formula  symmetry  experiment  theory  remark  result
Ho3ScO6  Ia-3  -  HSE  4f levels left out  calculated min. direct gap 5.39 eV; calculated E_gap with SO coupling 5.36 eV
trigonal Bi2Pb5S8  P-3m1  -  HSE  -  calculated min. direct gap 0.93 eV; calculated E_gap with SO coupling 0.44 eV
Cr2SiO4  Fddd  -  HSE  -  calculated min. direct gap 3.98 eV; density ρ 4.18 g/cc; ΔE vs. competing phases 49 meV atom⁻¹
tetragonal MgAg2GeS4  P-42m  -  HSE  -  calculated min. direct gap 1.81 eV; calculated E_gap with SO coupling 1.66 eV
cubic BaSbO3  Fm-3m  smallest direct gap 2.54 eV (breathing-distorted cubic perovskite, powder, 300 K, diffuse reflectance spectroscopy)  HSE  -  calculated min. direct gap 2.70 eV
TlCr3O8  C2/m  -  r²SCAN+U  -  calculated min. direct gap 1.94 eV
cubic dimagnesium silicide (Mg2Si)  Fm-3m  smallest direct gap 2.17 eV (roughly, at 77 K, by reflectivity)  HSE  -  calculated min. direct gap 2.54 eV
KAl2(PO4)2F·4H2O  Pba2  -  HSE  -  calculated min. direct gap 7.05 eV
hexagonal CsAl3Se8O21  P-62c  -  HSE  -  calculated min. direct gap 5.04 eV
monoclinic TaCuO3  C2/m  TaCuO3 (R-3c): band gap 2.23 eV (powder, diffuse reflectance)  HSE  -  calculated min. direct gap 2.93 eV
KLiSe  P4/nmm  -  HSE  -  calculated min. direct gap 3.64 eV
AgPbF6  P-1  -  r²SCANh  -  calculated min. direct gap 2.28 eV; density ρ 5.83 g/cc; ΔE vs. competing phases -8 meV atom⁻¹
rhombohedral aluminium carbide  -  density 2.99 g/cm³ (theoretical density)  r²SCANh  -  calculated min. direct gap 2.98 eV; density ρ 3.00 g/cc; ΔE vs. competing phases -237 meV atom⁻¹
Na4PbO4  P-1  -  HSE  -  calculated min. direct gap 2.82 eV; calculated E_gap with SO coupling 2.82 eV
tetragonal MgLiCsS2  I-4m2  -  HSE  -  calculated min. direct gap 4.52 eV; calculated E_gap with SO coupling 4.33 eV
HoCrO3  Pnma  band gap 3.26 eV (orthorhombic GdFeO3-type perovskite, powder, 300 K, UV-Vis-NIR absorption)  HSE  4f levels left out  calculated min. direct gap 4.51 eV
In2GeSe  I-42d  -  HSE  -  calculated min. direct gap 0.49 eV
K2Mn2Si3O9  Pc  -  HSE  -  calculated min. direct gap 4.05 eV
BaBi2O6  P-31m  optical gap 2.6 eV (diffuse reflectance)  HSE  -  calculated min. direct gap 2.89 eV
Na2Zn2Si2O7  Ama2  -  HSE  -  calculated min. direct gap 5.61 eV
Ca3Sn2O7  Cmcm  -  HSE  -  calculated min. direct gap 4.23 eV
monoclinic ZnMg2As2  P21/m  -  HSE  -  calculated min. direct gap 1.37 eV
ZnSiAsP  I212121  -  HSE  -  calculated min. direct gap 1.84 eV
(S8)3(AsI3)  R3m  -  HSE  -  calculated min. direct gap 3.23 eV